Simulation summary

1. Au1 Bi1 Na2 (Cmcm): hybrid DFT (HSE06) ΔH_f -0.42 eV per atom
2. Al5 As3 In2 N4 (R3m): r2SCAN+SOC density of states N(E) averaged over approximately E_F ± 0.4 eV 0.189 states/eV per atom
3. Cd2 Cs2 Sn1 Te4 (C2/m), -2% uniaxial strain parallel to [100]: DFT-PBEsol ΔE vs. the undeformed cell 1.729 meV per atom, σ_uniaxial (tensile > 0) -0.758 GPa
4. C4 Ta3 W1 (Amm2): hybrid DFT (HSE06) theoretical electronic band gap 0.00 eV
5. Ba2 F2 O1 Se2 V2 (I4/mmm), -1.5% uniaxial strain parallel to [100]: DFT (r2SCAN) (remark: not the ground state) volume 19.3 Å^3/atom
6. Al2 Ge1 Te1 (I-42d): optPBE-vdW Debye temperature from elastic wave velocities 299.7 K
7. CuAlTe2 (copper aluminum ditelluride) (Pm): PBEsol+D3(BJ) theoretical electronic band gap 0.68 eV [measured: CuAlTe2 (I-42d): band gap 2.06 eV]
8. C2 Ti3 V1 (R-3m), lattice parameters set to Ti3TaC2 values: DFT-PBEsol intrinsic resistivity at 300 K 50.2 μΩ cm